Q: What does r²SCAN give for Ti on the Hf site (6-fold site) in Hf5Si4 (P41212) (1 in 20)?
A: The unit-cell edge length a is 7.018 Å, the unit-cell parameter c is 12.80 Å, the doped-site bond distance d_avg, averaged over the 6 nearest neighbours is 2.606 Å and the atomic volume change ΔΩ/Ω0 is -0.800 %.

Task: estimate the r²SCAN result for Sb on the As site in H2CuFe2As2O10 (P-1) (1 in 4) (remark: not the ground state).
Answer: unit-cell edge length a 5.197 Å, b 5.315 Å, unit-cell parameter c 7.598 Å, doped-site bond distance d_avg, averaged over the 4 nearest neighbours 1.871 Å and atomic volume change ΔΩ/Ω0 2.273 %

Task: estimate the r²SCAN result for Sn on the Ge site (6-fold site) in ZrRh6Ge4 (P-6m2) (12.5% Sn).
Answer: unit-cell edge length a 7.201 Å, unit-cell parameter c 3.761 Å, doped-site bond distance d_avg, averaged over the 6 nearest neighbours 2.602 Å and atomic volume change ΔΩ/Ω0 2.381 %

Q: What does r²SCAN give for MoRuIrO6 (P3m1)?
A: The unit-cell edge length a is 3.481 Å, the unit-cell parameter c is 8.306 Å, the calculated density is 9.246 g cm⁻³, the average nearest-neighbor distance ⟨dNN⟩ is 2.076 Å and the minimum interatomic distance is 2.036 Å.

Q: What does HSE06 give for Cu on the Mg site (site 2 of 3) in Mg5Zn3O8 (R-3m) (20% Cu)?
A: The unit-cell edge length a is 2.984 Å, the unit-cell parameter c is 58.92 Å, the doped-site bond distance d_avg, averaged over the 6 nearest neighbours is 2.187 Å and the atomic volume change ΔΩ/Ω0 is 0.644 %.

Task: estimate the r²SCAN result for Ta3Mo5 (Cmmm).
Answer: unit-cell edge length a 6.393 Å, b 9.041 Å and unit-cell parameter c 4.530 Å

Task: estimate the r²SCAN result for Al on the C site in Ba3RhC3N3 (P63/m) (1 in 12).
Answer: unit-cell edge length a 9.285 Å, unit-cell parameter c 5.846 Å, ⟨dNN⟩ at the dopant site 1.750 Å and atomic volume change ΔΩ/Ω0 2.575 %

Q: What does r²SCAN give for Ti4AuInC2 (P-6m2)?
A: The unit-cell edge length a is 3.098 Å, the unit-cell parameter c is 13.88 Å, the calculated density is 7.588 g cm⁻³, the average nearest-neighbor distance ⟨dNN⟩ is 2.323 Å and the minimum interatomic distance is 2.111 Å.

Q: What does r²SCAN+D3(BJ) give for Hf2Ti2Se7Te (Pm)?
A: The unit-cell edge length a is 6.241 Å, the b is 3.667 Å, the unit-cell parameter c is 12.76 Å, the calculated density is 6.444 g cm⁻³, the average nearest-neighbor distance ⟨dNN⟩ is 2.599 Å and the cell angle beta (conventional cell) is 90.00 °.

Task: estimate the HSE06 result for As substituting for Ag in AgAlTe2 (I-42d) (1 in 8).
Answer: unit-cell edge length a 6.434 Å, unit-cell parameter c 12.03 Å, doped-site bond distance d_avg, averaged over the 4 nearest neighbours 2.784 Å and atomic volume change ΔΩ/Ω0 0.962 %

Task: estimate the r²SCAN result for N on the O site in Hf3ZrO (Pm-3m) (25% N).
Answer: unit-cell edge length a 4.510 Å, doped-site bond distance d_avg, averaged over the 6 nearest neighbours 2.229 Å and atomic volume change ΔΩ/Ω0 0.223 %

Q: What does r²SCAN give for Pb substituting for Si in SrPt2CuSi2 (P-3m1) (1 in 8)?
A: The unit-cell edge length a is 4.211 Å, the unit-cell parameter c is 7.326 Å, the doped-site bond distance d_avg, averaged over the 7 nearest neighbours is 2.881 Å and the atomic volume change ΔΩ/Ω0 is 3.184 %.

Q: What does HSE06+D3 give for La2PbI2 (R-3m)?
A: The unit-cell edge length a is 4.647 Å, the unit-cell parameter c is 32.91 Å, the calculated density is 5.979 g cm⁻³, the average nearest-neighbor distance ⟨dNN⟩ is 3.263 Å and the average interlayer spacing is 10.97 Å.

Q: What does rVV10 give for Se on the Te site (site 1 of 7) in Bi3Sb3S2Te7 (P1) (1 in 14)?
A: The unit-cell edge length a is 4.334 Å, the b is 10.43 Å, the unit-cell parameter c is 11.44 Å, the doped-site bond distance d_avg, averaged over the 6 nearest neighbours is 3.177 Å and the atomic volume change ΔΩ/Ω0 is -0.937 %.

Task: estimate the HSE06 result for Fe on the Si site in orthorhombic barium orthosilicate (Pnma) (1 in 4).
Answer: unit-cell edge length a 7.527 Å, b 5.844 Å, unit-cell parameter c 10.34 Å, doped-site bond distance d_avg, averaged over the 4 nearest neighbours 1.761 Å and atomic volume change ΔΩ/Ω0 1.372 %

Q: What does PBEsol give for Hf2Mn3Fe (R-3m)?
A: The unit-cell edge length a is 4.822 Å and the unit-cell parameter c is 12.11 Å.

Task: estimate the r²SCAN+D3(BJ) result for Se on the S site (site 2 of 5) in Hf2TaS5Te (P1) (1 in 20) (remark: doubtful: the cells may differ in a second way, such as a distortion that only some of them made, so their differences needn't come from the stated change).
Answer: unit-cell edge length a 3.583 Å, b 6.218 Å, unit-cell parameter c 9.530 Å and atomic volume change ΔΩ/Ω0 1.106 %

Q: What does r²SCAN give for Lu on the Sn site in hexagonal Ni3Sn (1 in 6)?
A: The unit-cell edge length a is 5.274 Å, the unit-cell parameter c is 4.209 Å, the doped-site bond distance d_avg, averaged over the 12 nearest neighbours is 2.682 Å and the atomic volume change ΔΩ/Ω0 is 1.130 %.

Task: estimate the r²SCAN result for Sn on the Ga site (site 4 of 4) in In3Ga4P7 (R3m) (1 in 12).
Answer: unit-cell edge length a 4.026 Å, unit-cell parameter c 68.69 Å and atomic volume change ΔΩ/Ω0 1.733 %

Task: estimate the PBEsol result for Fe on the Al site (site 3 of 8) in Ti2TaMoAl8 (Pmm2) (1 in 16).
Answer: unit-cell edge length a 3.820 Å, b 3.980 Å, unit-cell parameter c 12.01 Å, doped-site bond distance d_avg, averaged over the 12 nearest neighbours 2.752 Å and atomic volume change ΔΩ/Ω0 -1.401 %

Task: estimate the r²SCAN result for CaAuZn3 (C2/c).
Answer: unit-cell edge length a 5.824 Å, b 11.36 Å and unit-cell parameter c 5.805 Å

Task: estimate the r²SCAN result for Zr on the Nb site (next to 2 Al and 12 Nb) in Nb8Al (Fmmm) (12.5% Zr).
Answer: unit-cell edge length a 4.686 Å, b 9.836 Å, unit-cell parameter c 14.31 Å, doped-site bond distance d_avg, averaged over the 14 nearest neighbours 3.098 Å and atomic volume change ΔΩ/Ω0 2.848 %

Task: estimate the HSE06 result for MgCN2 (R-3m).
Answer: unit-cell edge length a 3.275 Å and unit-cell parameter c 14.09 Å
In experiments on it, a = 3.273, c = 14.128 Å (powder X-ray diffraction).

Task: estimate the r²SCAN result for MgLaYAg (P4mm).
Answer: unit-cell edge length a 3.794 Å and unit-cell parameter c 7.619 Å

Task: estimate the PBEsol result for copper molybdate (C2/c).
Answer: unit-cell edge length a 10.44 Å, unit-cell parameter c 4.670 Å, calculated density 5.332 g cm⁻³, average nearest-neighbor distance ⟨dNN⟩ 1.835 Å, cell angle beta (conventional cell) 114.1 ° and average distance from Cu to its 4 nearest neighbors 1.927 Å

Task: estimate the PBEsol result for Sb substituting for S (5-fold site) in NpS2 (P4/nmm) (12.5% Sb).
Answer: unit-cell edge length a 4.007 Å, unit-cell parameter c 7.368 Å, doped-site bond distance d_avg, averaged over the 5 nearest neighbours 2.965 Å and atomic volume change ΔΩ/Ω0 6.684 %

Q: What does HSE06 give for Hg3Zn3S2Se4 (P3m1)?
A: The unit-cell edge length a is 4.129 Å and the unit-cell parameter c is 20.41 Å.

Q: What does r²SCAN give for Na on the Co site in B2 CoGa (Pm-3m) (1 in 16) (remark: doubtful)?
A: The unit-cell edge length a is 2.876 Å and the doped-site bond distance d_avg, averaged over the 8 nearest neighbours is 2.585 Å.

Q: What does r²SCAN give for Ru2CoNi3Al6 (P4mm)?
A: The unit-cell edge length a is 2.948 Å and the unit-cell parameter c is 16.91 Å.

Task: estimate the r²SCAN result for Cd on the Mg site (next to 4 Au, 4 Ir and 6 Mg) in Mg3IrAu2 (P4/mmm) (1 in 12).
Answer: unit-cell edge length a 3.173 Å, unit-cell parameter c 9.927 Å, doped-site bond distance d_avg, averaged over the 14 nearest neighbours 2.972 Å and atomic volume change ΔΩ/Ω0 0.842 %

Task: estimate the r²SCAN result for Hf5AgSn3 (P63/mcm).
Answer: unit-cell edge length a 8.632 Å and unit-cell parameter c 5.859 Å

Q: What does r²SCAN give for SrAgO2 (P4/mmm)?
A: The unit-cell edge length a is 4.198 Å and the unit-cell parameter c is 3.361 Å.